Simulation summary

* tetragonal ordered AlAs<sub>0.5</sub>Sb<sub>0.5</sub> (P-4m2, #115), uniaxially strained by +2% along [110]: PBE+D3(BJ) volume 26.0 Å³/atom
* monoclinic PbSeO<sub>4</sub> (C2/c, #15): revPBE volume 17.6 Å³/atom [experimental value: PbSeO4 (Pnma): volume 14.37 Å³/atom (diffraction)]
* rhombohedral NbKO<sub>3</sub>: SevenNet-l3i5 (machine-learned potential) volume 13.7 Å³/atom [experimental value: NbKO3 (P4mm): volume 12.98 Å³/atom (diffraction)]
* hexagonal CrS (P6<sub>3</sub>/mmc, #194): GGA-PBEsol volume 13.3 Å³/atom [experimental value: volume 14.81 Å³/atom (diffraction)]
* PdNiGeSi (Pm): r²SCAN volume 14.0 Å³/atom
* tetragonal ordered ZnS<sub>0.5</sub>Te<sub>0.5</sub> (P-4m2, #115): GGA-PBE volume 24.6 Å³/atom
* Cs4BiTaCl12 (R-3m): GGA-PBE volume 37.4 Å³/atom
* orthorhombic TiNb<sub>3</sub>O<sub>8</sub> (Cmmm, #65): r²SCAN volume 11.5 Å³/atom